Task: estimate the PET-OMAD-S (machine-learned potential) result for W3MoTe7Se (Pm) (remark: doubtful: it includes the strain energy of another functional's geometry).
Answer: formation energy from the elements -0.1 eV atom⁻¹

In the lab, ZnTe (P63mc) shows a = 4.31, c = 7.09 Å (wurtzite, 298 K). In the lab, ZnTe (F-43m) shows a density of 5.6 g/cm³.
Q: What does PBEsol give for hexagonal zinc telluride (P6_3mc, hexagonal)?
A: The a-axis length is 4.280 Å, the cell length c is 7.046 Å, the D_calc is 5.732 g/cc, the mean nearest-neighbor separation is 2.627 Å and the separation of the closest pair of atoms is 2.627 Å.

Task: estimate the PBEsol result for the Sn_Al defect in nickel monoaluminide (NiAl) (R-3m, rhombohedral) (1 in every 16 substituted).
Answer: density of states within about 0.4 eV of the Fermi energy 0.483 states/eV per atom

Q: What does AM05 give for the neutral v_O defect in cobalt(II,III) oxide (Co3O4) (Fd-3m, cubic) (28-atom simulation cell) (remark: doubtful)?
A: The net spin magnetic moment per cell is 0.156 μ_B and the maximum atom-resolved spin moment is 2.159 μ_B.

Q: What does PBEsol give for the F_O defect (site 1 of 2) in ScAl3O6 (R3, rhombohedral) (1 in every 24 substituted)?
A: The substitutional energy is 2.7 eV.

Task: estimate the PET-OMat-S (machine-learned potential) result for a (001)-oriented surface of ordered Sc0.5In0.5N (I4_1/amd, tetragonal) (9.1 Å thick film).
Answer: specific surface energy 0.9 J/m^2

Experiment gives ZnO (P63mc) a volume of 11.90 Å³/atom (293 K, diffraction).
Q: What does PBE give for wurtzite zinc oxide?
A: The mean atomic volume is 12 Å^3/atom.

Task: estimate the PBE result for a (001)-oriented surface of Hf3C2N (Immm, orthorhombic) (19.4 Å thick film).
Answer: WF 3.7 eV